Pt3 S2 Se4 (C2/m, no. 12), (001) plane strained biaxially by -0.8% by PBE0 → calculated E_g^dir 0.623 eV
Ge1 Mo1 Si1 (I4mm, no. 107), (001) plane strained biaxially by +1.5% by DFT (PBEsol) (remark: doubtful) → average DOS within approximately ±0.2 eV of the Fermi level 0.112 states/eV per atom
ordered Zr0.5Ti0.5O2 (I-4m2, no. 119), uniaxial strain ∥ [110]: +1% by DFT (PBEsol) (remark: without LO-TO splitting) → highest-frequency Γ mode without LO–TO splitting 656 cm^-1 [experiment: unstrained Zr0.5Ti0.5O2 (alloy, Pbcn): highest zone-centre phonon = 799 cm⁻¹ (Raman spectroscopy)]
Cu1 Mn4 O8 (R-3m, no. 166), keeping the LiMn4O8 lattice by DFT (PBEsol) (remark: doubtful) → average DOS within approximately ±0.4 eV of the Fermi level 0.395 states/eV per atom, spin polarization around the Fermi energy -73.65 %
ordered AlP0.5Sb0.5 (R3m, no. 160), uniaxial strain ∥ [0001]: -3% by revPBE (remark: doubtful: the differences between the cells may be largely numerical noise or rounding) → electron band mass 0.16 m_e
Al2 In1 O6 Sc1 (R3, no. 146) by SevenNet-0 (machine-learned potential) → K_0 171 GPa
ZnBi2SnO6 (R3) by MACE-MPA-0 (machine-learned potential) → lowest Γ-point phonon frequency excluding acoustic modes (imaginary reported as negative) 79.16 cm^-1
O3 Sc1 Ti1 (R3c, no. 161) by MACE-MPA-0 (machine-learned potential) → V/N 11.2 Å3/atom
rocksalt lanthanum monosulphide by MACE-MPA-0 (machine-learned potential) → V/N 25.4 Å3/atom [experiment: volume = 25.08 Å³/atom (diffraction)]
As2 Co1 Li6 (P-62m, no. 189) by PET-OMat-S (machine-learned potential) (remark: without LO-TO splitting) → highest-frequency Γ mode without LO–TO splitting 425 cm^-1
Co1 Fe1 Ni1 (P3m1, no. 156) by DFT (PBEsol) → heat of formation 0.04 eV atom⁻¹
Mo1 S4 Ti1 (P-6m2, no. 187), sheared by +1.5% between the [11-20] and [1-100] axes by DFT-LDA → calculated band gap 0.00 eV